Within PET-OMAD-S (machine-learned potential), tetragonal CuAl3 (P4/mmm) is found to have a C44 of 34.93 GPa, a ν (Hill average) of 0.313, a longitudinal wave speed c_L in a polycrystal of 5.884 km/s, a S-wave velocity of the polycrystalline material of 3.069 km/s and a θ_D from elastic constants of 418.4 K. Within LDA, Li2MgTl (Fm-3m) is found to have a C44 of 43.38 GPa and a ν (Hill average) of 0.236. Within PET-OMAD-S (machine-learned potential), hexagonal ZrWAlC (P-6m2) is found to have a C44 of 120.7 GPa, a ν (Hill average) of 0.243, a longitudinal wave speed c_L in a polycrystal of 5.751 km/s, a S-wave velocity of the polycrystalline material of 3.350 km/s and a θ_D from elastic constants of 452.0 K. Within PET-OMat-S (machine-learned potential), 4H-elemental silver is found to have a C44 of 23.40 GPa, a ν (Hill average) of 0.367, a longitudinal wave speed c_L in a polycrystal of 3.486 km/s, a S-wave velocity of the polycrystalline material of 1.596 km/s and a θ_D from elastic constants of 205.0 K. Measurements on Ag (Fm-3m) find a Poisson's ratio of 0.37 (polycrystal, 295 K) and a transverse speed of sound of 1.59 km/s (293 K, isotropic solid). Measurements on Ag (fcc, Fm-3m) find a longitudinal speed of sound of 3636 m/s. Measurements on Ag (phase not stated) find a Debye temperature of 215 K (35 to 873 K, calorimetric, mean value fitted over temperature range). MgZnSe2 (R-3m) was studied in PET-MAD-S 1.6 (machine-learned potential), where its C44 equals 29.59 GPa, its ν (Hill average) equals 0.307, its longitudinal wave speed c_L in a polycrystal equals 4.671 km/s, its S-wave velocity of the polycrystalline material equals 2.466 km/s and its θ_D from elastic constants equals 303.7 K. Within PBEsol, Heusler ScCu2Ga is found to have a C44 of 64.86 GPa, a ν (Hill average) of 0.339, a longitudinal wave speed c_L in a polycrystal of 5.010 km/s, a S-wave velocity of the polycrystalline material of 2.475 km/s and a θ_D from elastic constants of 341.6 K. L21 TiCu2Al was studied in PBEsol, where its C44 equals 109.4 GPa, its ν (Hill average) equals 0.311, its longitudinal wave speed c_L in a polycrystal equals 6.077 km/s, its S-wave velocity of the polycrystalline material equals 3.183 km/s and its θ_D from elastic constants equals 448.2 K. Within PET-OMat-S (machine-learned potential), trigonal ZrSiC2 (P3m1) is found to have a C44 of 39.36 GPa, a ν (Hill average) of 0.341, a longitudinal wave speed c_L in a polycrystal of 7.353 km/s, a S-wave velocity of the polycrystalline material of 3.615 km/s and a θ_D from elastic constants of 506.5 K.